Simulation summary

- RhCr in Pmma: r2SCAN+rVV10 volume 12.5 Å³/atom
- CsAgZnTe2 in I-4m2: PET-OMat-S+D3(BJ) (machine-learned potential) volume 30.9 Å³/atom
- Ag2SrSe2 in I4/mmm: PET-OMAD-S+D3(BJ) (machine-learned potential) volume 21.4 Å³/atom
- Al3NAs2 in I-4m2, (001) in-plane biaxial strain of +1.5%: PBEsol volume 17.9 Å³/atom
- ZnAgSc2 in P4/mmm: r²SCAN volume 19.2 Å³/atom
- ZrTa2C3 in Immm: MACE-MPA-0 (machine-learned potential) volume 11.7 Å³/atom
- Zn2SiGePAs3 in P1: r2SCAN+D3(BJ)-ATM volume 21.1 Å³/atom
- BaPbSSe in R3m: PBEsol volume 30.2 Å³/atom
- Sc6CoNi3Zn2 in I4mm, +0.8% biaxial strain in the (001) plane: PBEsol volume 16.1 Å³/atom
- SnNiPd in P42/mmc: PBEsol volume 16.8 Å³/atom
- SnS2 in Pnnm: HISS volume 26.3 Å³/atom
- HfLi2Sr2Se5 in C2/m: HSE06 volume 24.5 Å³/atom
- Ca4AsSeSCl in I-4m2, uniaxial strain ∥ [100]: -0.5%: LDA volume 23.6 Å³/atom
- AlZn2MgCa in I-4m2, (001) in-plane biaxial strain of +1.5%: r2SCAN+D3(BJ)-ATM volume 20.6 Å³/atom
- VLi5O5 in C2/m: r²SCAN volume 8.7 Å³/atom
- half-Heusler IrTiSb: r²SCAN volume 19.3 Å³/atom
- ZnMg2O3 in I4/mmm, uniaxial strain ∥ [001]: +1.6%: r²SCAN volume 9.5 Å³/atom
- CoZrAs in F-43m, (001) in-plane biaxial strain of -1.2%: PBEsol volume 15.8 Å³/atom
- BiSc2NaO6 in R3, P = 4 GPa: optPBE-vdW volume 12.8 Å³/atom
- In2AgLi in Fm-3m: GAM volume 21.6 Å³/atom
- Sn2TiTaC4 in P3m1: r²SCAN volume 14.9 Å³/atom
- PtLaGe3 in I4mm: r2SCAN+SOC volume 20.3 Å³/atom
- BaSbAsO6 in P312, P = 16 GPa: LDA volume 12.6 Å³/atom
- PbRbSbCl6 in P312: LDA (remark: doubtful: it relaxed to a cell whose proportions differ from the given one's by over 8%) volume 31.8 Å³/atom
- GaKSi in P-6m2: PET-MAD-S 1.6 (machine-learned potential) volume 26.5 Å³/atom
- Hf2O in P-3m1: revTPSS volume 15.1 Å³/atom
- ZrS3 in P21/m: GFN1-xTB (tight binding) (remark: doubtful: it relaxed to a cell whose proportions differ from the given one's by over 8%) volume 18.9 Å³/atom
- Au2Te2S in C2/m: LDA (remark: doubtful: it relaxed to a cell whose proportions differ from the given one's by over 8%) volume 23.9 Å³/atom
- KGeSb in P3m1: PBEsol volume 30.9 Å³/atom
- Cd2MgSeTe2 in Cm, P = 4 GPa: r2SCAN-L volume 29.9 Å³/atom
- Mg3ZnO4 in Pmmm: PET-OMat-S+D3(BJ) (machine-learned potential) volume 9.5 Å³/atom
- Al2Ge2O7 in C2/m: SevenNet-0 (machine-learned potential) volume 11.0 Å³/atom; vs expt.: Al2Ge2O7 (C2/c): volume 11.39 Å³/atom (diffraction)